Calculated properties

crystal, space group, system, measured, theory, remark, result
Ti4Ag7Au, I4mm, -, -, OFR2, doubtful: it includes the strain energy of another functional's geometry, mixing enthalpy with respect to P4/nmm TiAg2 and P4/nmm TiAu2 15.55 meV per atom
AgIn3P2Se2, P-4m2, -, -, TM, -, computed widest band gap in the vicinity of the Fermi level 0.227 eV; computed ε(lowest unoccupied) − ε(highest occupied) 0.227 eV
Cu3Nb2O8, P-1, -, "Cu3Nb2O8 (P-1): band gap 2.5 eV (film, 145 nm, 295 K, UV-vis absorption edge)", PBEsol0, not the ground state; doubtful, computed widest band gap in the vicinity of the Fermi level 3.511 eV
CaNiN, P42/mmc, -, -, PBEsol+DMFT, -, largest local d moment surviving at long times in the paramagnet 0.187 μ_B; largest instantaneous d-shell moment m_inst 1.030 μ_B
SrPS4, P-1, -, -, GGA-PBEsol, -, atomic volume 24.3 Å³ per atom
Ta2W3S8Se2, Cm, -, -, DFT-LDA, doubtful: it includes the strain energy of another functional's geometry, E_f -1.01 eV atom⁻¹
ScNi5Ga7, C2, "neutral Ni vacancy (next to 6 Ga and 4 Ni), 26-atom cell", -, r²SCAN, "doubtful: the average over energy may be far from the value at the Fermi level itself, and can even change the other way", density of states N(E) averaged over approximately EF ± 0.4 eV 0.486 states/eV per atom
zinc blende BeS, F-43m, "Si(S) center, 1 in 27", -, GGA-PBEsol, -, cell spin magnetic moment 2 μ_B; largest atomic spin magnetic moment 0.477 μ_B
Zr5Ga3, I4/mcm, "(101) face, 11.9 Å film", -, r²SCAN, -, work function Φ 3.65 eV
Mg3Zn5S5Se3, Pm, -, -, r²SCAN, -, lattice parameter along the a axis 6.866 Å; b-axis lattice constant 3.957 Å; c 12.92 Å
Ti2WP2, P4/mbm, -, -, r²SCAN-L, -, E_f -0.83 eV atom⁻¹
TiRh2, -, "(010)-oriented slab, about 12 Å thick, with Hf for the outermost Ti", -, HSE, -, work function Φ 4.73 eV
PbSnSSe, R-3m, "(10-10) face, 6.0 Å film", -, HSE, -, computed Eg (direct) 1.190 eV
ZrNiSi, I4/mmm, "(001) face, 12.9 Å film", -, rMS-RPBEl, -, surface energy per unit area 1.77 J m-2
BaPd2S4, P21/m, "Te(S) center (next to 1 S), 1 in 32", -, optB88-vdW, -, computed widest band gap in the vicinity of the Fermi level 0.892 eV; computed ε(lowest unoccupied) − ε(highest occupied) 0.892 eV
MgNi2IrO6, R3, "neutral Ni-on-Ir antisite, 40-atom cell", -, r²SCAN, doubtful, cell spin magnetic moment 5 μ_B; largest atomic spin magnetic moment 1.357 μ_B
Zr5RuCo4, P4/mmm, -, -, PBEsol+DMFT, -, largest local d moment surviving at long times in the paramagnet 0.596 μ_B; largest instantaneous d-shell moment m_inst 1.537 μ_B; ratio of the quasiparticle effective mass to the band mass 1.808
SiO2, P212121, "Se substituting for Si (site 2 of 2), 1 in 8", -, GGA-PBEsol, doubtful, lattice parameter along the a axis 7.275 Å; c 7.179 Å; ΔV/V (per-atom volumes) -2.459 %
Ga6PAs3Sb2, C2, "Cd(Ga) center (next to 2 As, 1 P and 1 Sb), 1 in 24", -, DFT-LDA, -, computed ε(lowest unoccupied) − ε(highest occupied) 0.000 eV
Hf2CSi, P63/mmc, "(11-20) surface, 6.5 Å film", -, HISS, doubtful: it includes the strain energy of another functional's geometry, surface energy per unit area 2.33 J m-2
MnTa2F12, -, "neutral F vacancy (site 6 of 6) in a sheet, 30-atom cell", -, HSE, -, computed widest band gap in the vicinity of the Fermi level 2.880 eV; computed ε(lowest unoccupied) − ε(highest occupied) 2.880 eV; cell spin magnetic moment 11 μ_B; largest atomic spin magnetic moment 4.662 μ_B
Sr2Rh3AgSb4, P-4m2, -, -, GGA-PBEsol, -, density of states N(E) averaged over approximately EF ± 0.4 eV 0.566 states/eV per atom
Sc3FeGa3Sn2, P-62m, "neutral Fe(Sn) center, 27-atom cell", -, r²SCAN, -, density of states N(E) averaged over approximately EF ± 0.4 eV 0.501 states/eV per atom; spin polarization near the Fermi level -29.65 %; cell spin magnetic moment 5.034 μ_B; largest atomic spin magnetic moment 2.354 μ_B
CaNiSi2, Cmcm, "(001) face, 3.9 Å film", -, GGA-PBEsol, -, work function Φ 3.71 eV